Simulation summary

trigonal ordered In0.5Ga0.5N (space group P3m1, no. 156), -3% biaxial strain in the (11-20) plane by AM05 -> orientationally averaged effective hole mass (harmonic average) 0.185 m_e, strain-induced change in total energy 20.41 meV/atom, average in-plane stress (tensile positive) -7.925 GPa
B2 ZrRu (space group Pm-3m) by GGA-PBEsol -> unit-cell parameter a 3.232 Å, mass density 9.455 g/cm³, mean distance to the closest neighbouring atom 2.799 Å; vs expt.: a = 3.25 Å (CsCl type)
alpha-SnO (space group P4/nmm) by PBE+D3(BJ) (remark: without LO-TO splitting) -> highest phonon wavenumber at q = 0 (without LO–TO splitting) 451 cm-1
rhombohedral Ga2Al2AsSb3 (space group R3m, no. 160) by GGA-PBEsol (remark: without LO-TO splitting) -> highest phonon wavenumber at q = 0 (without LO–TO splitting) 350 cm-1
rhombohedral PbMgS2 (space group R3m, no. 160) by optB88-vdW -> formation energy -1.03 eV atom⁻¹
orthorhombic AlB5N6 (space group Amm2, no. 38) by PBE+D3(BJ) -> unit-cell parameter a 6.626 Å, lattice constant b 2.589 Å, c-axis lattice parameter 13.75 Å, mass density 2.324 g/cm³, mean distance to the closest neighbouring atom 1.475 Å
TiMoN2 (space group P-6m2) by optB88-vdW -> formation energy -1.23 eV atom⁻¹
orthorhombic SrTiO2Se (space group Pmm2, no. 25) by GGA-PBEsol -> formation energy -2.43 eV atom⁻¹
TiPtS2Se2 (space group Pm) by PBE+D3(BJ) -> V/N 19.4 Å3/atom
LaNaOS (space group P4/nmm) by MACE-MPA-0 (machine-learned potential) -> G_VRH 30.19 GPa, VRH-averaged elastic modulus E 77.61 GPa, second-order elastic constant C11 116.4 GPa, second-order elastic constant C12 31.61 GPa, second-order elastic constant C13 36.83 GPa, second-order elastic constant C33 100.1 GPa
AgInW2O8 (space group P2/c) by r²SCAN -> calculated minimum direct band gap 2.331 eV; vs expt.: AgInW2O8 (P2/c): band gap 3.12 eV (nanostructure, UV-vis diffuse reflectance)
Hf2Zr4C3N3 (space group Cm) by MACE-MPA-0 (machine-learned potential) -> bulk modulus 268 GPa
orthorhombic InVO4 (space group Cmcm, no. 63) by SevenNet-0 (machine-learned potential) -> V/N 14.3 Å3/atom; vs expt.: volume 13.53 Å³/atom (diffraction)
rock salt LiI by GGA-PBE -> static dielectric constant ε0 21.2; vs expt.: static permittivity 16.85
orthorhombic Ru7Co (space group Pmmm, no. 47) by GGA-PBEsol (remark: doubtful: it includes the strain energy of another functional's geometry) -> formation energy 0.15 eV atom⁻¹
tetragonal ScGaAl2Sb4 (space group P4/mmm, no. 123) by SevenNet-0 (machine-learned potential) -> V/N 24.6 Å3/atom
monoclinic RhCu2Al6 (space group C2/m, no. 12), -2% uniaxial strain along [100] by GGA-PBE -> unit-cell parameter a 8.015 Å, lattice constant b 6.008 Å, c-axis lattice parameter 6.599 Å, mass density 4.382 g/cm³, mean distance to the closest neighbouring atom 2.504 Å, minimum first-shell coordination distance d_min of Al 2.504 Å
trigonal InAl2As2Bi (space group P3m1, no. 156) by GGA-PBEsol -> lowest zone-center optical phonon frequency (negative if imaginary) 22.91 cm-1
cubic InP (space group F-43m, no. 216) by GGA-PBE -> calculated band gap Eg 0.42 eV; vs expt.: band gap 1.3 eV (p-type)
tetragonal HfNi2 (space group I4/mmm, no. 139) by GGA-PBE -> electronic density of states near the Fermi level (within about 0.2 eV) 0.770 states/eV per atom, mean Fermi velocity ⟨vF⟩ 3.330 10⁵ m/s
orthorhombic Pt3In3Sn2 (space group Pmm2, no. 25), on the lattice of Pt3Cd3Sn2 by GGA-PBEsol -> electronic density of states near the Fermi level (within about 0.2 eV) 0.476 states/eV per atom
Pt8GeSi3 (space group Pm) by PET-OMat-S (machine-learned potential) -> formation energy -0.56 eV atom⁻¹
La2YAl3O9 (space group Cmmm), +3% biaxial strain in the (001) plane, other dimensions held by GGA-PBE -> strain-induced change in total energy 24.80 meV/atom, average in-plane stress (tensile positive) 11.74 GPa
orthorhombic ordered Ga0.5Al0.5N (space group Pmn21, no. 31), +0.8% biaxial strain in the (001) plane by GGA-PBE -> maximum distance from Ga to its first-shell neighbors 1.990 Å, strain perpendicular to the (001) plane -0.382 %